r2SCAN run on MnGa2Al6 in P-62m, +2% uniaxial strain along [0001], other dimensions held (remark: doubtful) finished: electronic DOS in a window of about ±0.2 eV centered on the Fermi energy = 0.333 states/eV per atom
optB88-vdW run on VCu2 in Immm finished: electronic DOS in a window of about ±0.2 eV centered on the Fermi energy = 0.718 states/eV per atom, average v_F = 2.702 10⁵ m/s
HSE06 run on HfS2 in Pca21 finished: effective mass of electrons = 0.79 m_0
r2SCAN+SOC run on HfZr3Pt4Pd8 in I4/mmm finished: electronic DOS in a window of about ±0.4 eV centered on the Fermi energy = 0.437 states/eV per atom
PBEsol run on Fe3Sn2 in R-3m, at 4.5 GPa finished: electronic DOS in a window of about ±0.2 eV centered on the Fermi energy = 0.653 states/eV per atom, DOS spin polarization near E_F = 1.69 %, highest spin moment of any atom = 2.004 Bohr magnetons; vs measured: Fe3Sn2 (rhombohedral, R-3m) at ambient pressure: ordered moment = 2.02 μB (for Fe, 4.2 K)
HSE06 run on TiV2Ga3 in Cmmm finished: Debye temperature Θ_D from the average sound velocity = 485.7 K
HSE06 run on MoReTe4 in Pmmn finished: computed band-gap energy = 0.00 eV
PET-MAD-S 1.6+D3(BJ) (machine-learned potential) run on CdZn3Se3Te in Imm2 finished: transverse acoustic velocity v_T in polycrystalline form = 2.060 km/s, Debye temperature Θ_D from the average sound velocity = 234.2 K
GFN1-xTB (tight binding) run on InAl3As3P in Amm2, +1.5% shear strain between [100] and [001] (remark: doubtful: the cells may differ in a second way, such as a distortion that only some of them made, so their differences needn't come from the stated change) finished: strain-induced change in total energy = -5.223 meV/atom, σ_shear = -0.283 GPa
AM05 run on SrZnO2 in R-3m finished: computed E_g (direct) = 3.035 eV; vs measured: SrZnO2 (Pnma): band gap = 3.95 eV (nanostructure, optical absorption edge)
PBEsol run on Sn2GePb in P-6m2, +0.8% biaxial strain in the (10-10) plane finished: electronic DOS in a window of about ±0.2 eV centered on the Fermi energy = 0.197 states/eV per atom, strain-induced change in total energy = 0.818 meV/atom, mean in-plane normal stress in the tension-positive convention = 0.588 GPa
MS2 run on ThRhAs in F-43m finished: computed band-gap energy = 0.78 eV
MACE-MPA-0 (machine-learned potential) run on TiIrGa in P63/mmc finished: lowest zone-centre optic mode frequency (negative when imaginary) = -70.82 cm⁻¹
HSE06 run on In3Ga4P6As in R3m, +2% biaxial strain in the (0001) plane finished: computed E_g (direct) = 1.279 eV, strain-induced change in total energy = 9.482 meV/atom, mean in-plane normal stress in the tension-positive convention = 3.209 GPa
PBEsol+U+SOC run on double perovskite Ba2GdSbO6 finished: highest spin moment of any atom = 6.799 Bohr magnetons, largest single-atom μ_orb (magnitude) = 0.008 Bohr magnetons
PBEsol run on AgNi2IO6 in R3 (remark: not the ground state) finished: average volume per atom = 11.4 Å3/atom
CAM-B3LYP run on PtGe2O4 in P21/c finished: computed E_g (direct) = 4.745 eV, median photon energy hν for optical transitions = 10.55 eV
HISS run on UPdSn in P63/mmc finished: computed band-gap energy = 0.00 eV; vs measured: band gap = 0 eV (CaIn2 type, a metal, no gap)
PBEsol run on roquesite (CuInS2), +3% uniaxial strain along [100] finished: reflectivity at 589 nm = 29.47 %, RI at 589 nm = 2.943, k (589 nm) = 1.070, RI at 193 nm = 2.125, k (193 nm) = 1.823; vs measured: unstrained CuInS2 (chalcopyrite, I-42d): refractive index = 2.6
r2SCAN+SOC run on MoPd7 in I4/mmm, -2.25% biaxial strain in the (100) plane finished: electronic DOS in a window of about ±0.2 eV centered on the Fermi energy = 0.837 states/eV per atom
PET-MAD-S 1.6 (machine-learned potential) run on Mg3HgTi4N8 in P1 finished: Hill shear modulus = 51.83 GPa, E_VRH = 138.0 GPa, ν_VRH = 0.331, polycrystalline longitudinal sound velocity = 6.663 km/s, transverse acoustic velocity v_T in polycrystalline form = 3.346 km/s, Debye temperature Θ_D from the average sound velocity = 475.9 K
PBEsol run on TaFeIrNi in Pmmm finished: E_f = -0.40 eV atom⁻¹
PBEsol run on CsKNaSb in P-3m1 finished: average volume per atom = 40.3 Å3/atom
OFR2 run on Ba2Pd3O5 in Cmmm, at 5 GPa finished: electronic DOS in a window of about ±0.2 eV centered on the Fermi energy = 0.596 states/eV per atom
PBEsol run on Ag3Bi2 in C2/m finished: average volume per atom = 22.6 Å3/atom
PBEsol run on Hg3ZnSe2Te2 in R3m finished: E_f = -0.22 eV atom⁻¹
MS-PBEl run on TiNiAl2 in P4/mmm finished: computed band-gap energy = 0.00 eV
PET-OMat-S (machine-learned potential) run on RuAg2O2F4 in C2/m, -1% biaxial strain in the (010) plane (remark: doubtful: it relaxed to a cell whose proportions differ from the given one's by over 8%) finished: average volume per atom = 18.4 Å3/atom
r2SCAN run on Cs2GeCl2At2 in I4/mmm, on the lattice of Cs2SnCl2At2 finished: c13 = 1.64 GPa, c33 = 11.39 GPa, c44 = 2.50 GPa, ν_VRH = 0.237
MACE-MPA-0 (machine-learned potential) run on TiSi3NbC5 in P3m1 (remark: without LO-TO splitting) finished: highest Γ-point phonon frequency = 771 cm⁻¹
PBEsol run on AgCu4CoSn2 in Pmm2, +1% biaxial strain in the (010) plane finished: mean in-plane normal stress in the tension-positive convention = 1.995 GPa
PBEsol run on Sr3Ga2As4 in C2/c finished: effective mass of electrons = 0.30 m_0